Simulation summary

HSE06+D3 run on (NH4)2ThW6(HS3)2(S2)4S2Cl12 [P-1] finished: calculated least direct gap = 3.04 eV, calculated band gap with spin-orbit coupling = 2.89 eV, density = 4.23 g/cm³, energy above competing phases = 150 meV/atom
HSE06 run on In2Ta4O11 [R-3c] finished: calculated least direct gap = 2.11 eV, calculated band gap with spin-orbit coupling = 1.64 eV, density = 8.77 g/cm³, energy above competing phases = 73 meV/atom
r2SCAN run on CaBAsO₅ [C2/c] finished: calculated least direct gap = 3.45 eV
HSE06 run on SrGe₃SiO₉ [P321] finished: calculated least direct gap = 5.46 eV, calculated band gap with spin-orbit coupling = 5.43 eV, density = 4.53 g/cm³, energy above competing phases = 30 meV/atom
HSE06 run on BiTaO4 [P-1] finished: calculated least direct gap = 4.12 eV, calculated band gap with spin-orbit coupling = 3.76 eV; vs experiment: band gap 2.77 eV (powder, UV-visible diffuse reflectance), band gap 3.06 eV (powder, UV-vis diffuse reflectance)
HSE06 run on Mo2Re3O2N8H5 [Cm] finished: calculated least direct gap = 1.29 eV
HSE06 run on CaIr₂P₂ [P3₂21] finished: calculated least direct gap = 0.72 eV, calculated band gap with spin-orbit coupling = 0.57 eV
r²SCAN+U run on LiSr₆La₂V₃O₁₆ [Cm] finished: calculated least direct gap = 0.72 eV
HSE06 run on HgIn₄Ge₄Si₅As₆ [Cc] finished: calculated least direct gap = 0.94 eV
HSE06 run on ZnAlCrS₄ [P3m1] finished: calculated least direct gap = 1.37 eV
HSE06 run on Sc₂O₂Se [P2₁/m] finished: calculated least direct gap = 3.47 eV, calculated band gap with spin-orbit coupling = 2.96 eV, density = 4.33 g/cm³, energy above competing phases = -3 meV/atom
HSE06 run on Ga2ZrSe4 [P3m1] finished: calculated least direct gap = 1.88 eV, calculated band gap with spin-orbit coupling = 1.01 eV, density = 4.60 g/cm³, energy above competing phases = 1 meV/atom
HSE06 run on Cs₃BS₃ [R3̄c] finished: calculated least direct gap = 3.16 eV, calculated band gap with spin-orbit coupling = 3.15 eV
HSE06 run on InHF₂ [Pnma] finished: calculated least direct gap = 3.16 eV
PBEsol run on cubic CaSiO3 perovskite [Pm-3m] finished: calculated least direct gap = 5.01 eV
HSE06+D3 run on AgGaS₂ (silver gallium sulfide) [Pna2₁] finished: calculated least direct gap = 2.49 eV, calculated band gap with spin-orbit coupling = 2.48 eV, density = 4.79 g/cm³, energy above competing phases = -69 meV/atom; vs experiment: AgGaS2 (I-42d): density 4.69 g/cm³ (single crystal, 298 K, X-ray diffraction); AgGaS2 (Pna21): band gap 2.7 eV (nanostructure, 295 K, optical absorption)
r²SCAN+rVV10 run on ordered CsSe₀.₅S₀.₅ [P2₁/c] finished: calculated least direct gap = 2.21 eV
r2SCAN run on Zn₂Ge₃O₈ [C2/c] finished: calculated least direct gap = 2.72 eV
HSE06 run on Pb₇Hf₃O₂₀ [P2/c] finished: calculated least direct gap = 1.71 eV, calculated band gap with spin-orbit coupling = 1.72 eV
HSE06 run on Ge₇Si₂₅ [P1] finished: calculated least direct gap = 1.19 eV, calculated band gap with spin-orbit coupling = 1.04 eV
HSE06 run on Th₂CdZnAs₂N₂ [R3̄m] finished: calculated least direct gap = 1.14 eV, calculated band gap with spin-orbit coupling = 1.00 eV
HSE06 run on Hf₃SiO₈ [I4̄2m] finished: calculated least direct gap = 6.56 eV, density = 9.07 g/cm³, energy above competing phases = 65 meV/atom
HSE06 run on BaO (barium oxide) [P4/nmm] finished: calculated least direct gap = 4.90 eV, calculated band gap with spin-orbit coupling = 4.82 eV; vs experiment: BaO (Fm-3m): band gap 4.2 eV (single crystal); BaO (NaCl type, Fm-3m): smallest direct gap 3.98 eV (single crystal, 2 K, direct gap at X point)
HSE06 run on Zn₄NiS₅ [I4̄] finished: calculated least direct gap = 2.45 eV, density = 4.04 g/cm³, energy above competing phases = 34 meV/atom
HSE06 run on Cs₂SiAs₂ [P4₂/mcm] finished: calculated least direct gap = 1.97 eV, calculated band gap with spin-orbit coupling = 1.55 eV
HSE06 run on ordered Mg₀.₅Cd₀.₅S [P4̄m2] finished: calculated least direct gap = 3.15 eV, calculated band gap with spin-orbit coupling = 3.12 eV, density = 3.47 g/cm³, energy above competing phases = 13 meV/atom
HSE06 run on Ba₂AgBr₃ [P2₁/m] finished: calculated least direct gap = 1.45 eV, calculated band gap with spin-orbit coupling = 1.22 eV
HSE06 run on RbInO2 [Pbca] finished: calculated least direct gap = 3.35 eV, density = 4.90 g/cm³
HSE06 run on ordered Hf₀.₅Ti₀.₅O₂ [I4₁/amd] finished: calculated least direct gap = 5.30 eV, calculated band gap with spin-orbit coupling = 5.30 eV; vs experiment: Hf0.5Ti0.5O2 (orthorhombic, Pbcn): optical gap 3.42 eV (film, annealed, indirect allowed transition, XPS Hf:Ti 0.38:0.62, optical absorption)
r2SCAN run on Ti₂Fe₄GeSi [P4/mmm] finished: calculated least direct gap = 0.65 eV
HSE06 run on Pr₆Dy₉H₄O₁₅F₁₁ [Amm2] (remark: 4f levels left out) finished: calculated least direct gap = 3.71 eV, calculated band gap with spin-orbit coupling = 3.69 eV
HSE06 run on ordered InAs₀.₈P₀.₂ [Cm] finished: calculated least direct gap = 0.53 eV, calculated band gap with spin-orbit coupling = 0.43 eV